formula; symmetry; system; measured; functional; remark; result
Zn4TeSe3; I-42m, No. 121; (102) face; -; r2SCAN+rVV10; -; surface energy γ 0.5 J/m^2
Th3NpN6; R-3, No. 148; -; -; r2SCAN; -; atomic volume 17 Å³/atom
Sc3ZrO; R3m, No. 160; (0001) face; -; r2SCAN; -; surface energy γ 1.5 J/m^2
CuHg2BSe4; I-42m, No. 121; -; -; r2SCAN; -; "density 7.25 g/cc; energy relative to competing phases 77 meV per atom; energy of cohesion 2.80 eV per atom"
Ba3Lu2O6; Cmce, No. 64; -; -; HSE06; -; magnetic moment per atom 0.0 μB/atom
SnSb3; R-3m; -; -; Eliashberg theory (on r2SCAN's linear response, with PBEsol's spin-orbit correction); -; "electronic heat capacity coefficient calculated with r2SCAN, after any correction for spin-orbit interaction 4.18 mJ/(mol K²); anisotropic Migdal–Eliashberg critical temperature Tc (r²SCAN, SOC-corrected where applicable) 0.3 K; electron-phonon mass enhancement parameter λ 0.42; superconducting critical temperature Tc (isotropic Migdal–Eliashberg, r2SCAN, with any spin–orbit coupling correction) 0.2 K; r2SCAN London penetration depth λL in the clean limit, including any SOC correction 65 nm; clean-limit coherence length (r2SCAN, with any SOC correction) 3126 nm"
La3ScO6; R-3, No. 148; -; -; r2SCAN; -; "density 5.61 g/cc; energy relative to competing phases 44 meV per atom; energy of cohesion 7.00 eV per atom"
AgMgVO4; Pnma; -; -; r2SCAN; -; "highest Γ-point phonon frequency without LO–TO splitting 909 cm⁻¹; Raman shift of the strongest line from 120 to 400 cm⁻¹ 356 cm⁻¹; scattering efficiency S of the strongest band at Raman shifts from 120 to 400 cm⁻¹ 152.1 10⁻⁹ per cm and steradian; area of the dominant Raman band in the 120–400 cm⁻¹ window normalised to the whole-spectrum area 6 %; total Raman scattering efficiency in the 120–400 cm⁻¹ range (excluding LO modes) 591.2 10⁻⁹ per cm and steradian"
AgHg2AlS4; I-42m, No. 121; -; -; r2SCAN, static, by perturbation theory; -; "static SHG d_max (parallel polarizations) 40.39 pm/V; powder average of the second-order non-linear coefficient d at zero frequency 29.57 pm/V"
Sc5Ru3; P63/mcm; -; -; PBEsol; -; bulk elastic modulus 107 GPa
SrRu2O8; R-3, No. 148; -; -; r2SCAN; -; magnetic moment per atom 0.2 μB/atom
ZnGa2O4 (zinc gallate); Imma, No. 74; -; ZnGa2O4 (Fd-3m): thermal conductivity 22.1 W/(m K) (single crystal, 295 K, laser flash diffusivity); Boltzmann equation in r2SCAN+U; -; "coherence fraction κC/κL at 300 K (r2SCAN+U, BTE) 2.47 %; κL,max/κL,min at 300 K from the r²SCAN+U phonon BTE 1.08; smallest principal value of the lattice thermal conductivity tensor at 300 K from the Boltzmann transport equation with r²SCAN+U 18.84 W/mK; average phonon linewidth-to-frequency ratio at 300 K from the Boltzmann transport equation with r2SCAN+U 1.71 %; isotropically averaged lattice contribution to the thermal conductivity at 300 K (DFT+U, r2SCAN functional) 19.81 W/mK"
Li4Sn3; Immm, No. 71; -; -; r2SCAN; -; E_form -0.4 eV per atom
Zr2GeTe; P63/mmc; (0001) surface; -; r2SCAN; -; surface energy γ 1.2 J/m^2
CuS2Br6; P-1; (11-3) surface; -; r2SCAN+rVV10; -; vacuum work function 5.7 eV
In2SnS; I-42d, No. 122; -; -; r2SCAN; without scattering by electrons; "lattice thermal conductivity along the a axis at 300 K from the Boltzmann transport equation with r2SCAN 4.42 W/mK; b-axis lattice thermal conductivity at 300 K from the Boltzmann transport equation with r2SCAN 4.42 W/mK; lattice thermal conductivity κL in the c direction at 300 K from the phonon BTE with the r2SCAN functional 4.13 W/mK; κL (avg., isotopically pure, 300 K, r2SCAN-BTE) 4.36 W/mK; largest eigenvalue of κ_lat (r2SCAN, phonon BTE, T = 300 K) 4.42 W/mK"